Computed values

Compound, Symmetry, System, Theory, Volume per atom [Å³ per atom], measured
rhombohedral Ir2Zn3, #166, -, HISS, 13.8, -
hexagonal CaCdAsH, #186, +1.5% uniaxial strain along [11-20], GAM, 22.0, -
tetragonal Ru3Cu2Al5, #123, -, HISS, 13.1, -
rhombohedral ZnSnF6, #148, -3% biaxial strain in the (0001) plane, PET-OMat-S (machine-learned potential), 14.0, unstrained ZnSnF6 (R-3): volume 13.55 Å³/atom (diffraction)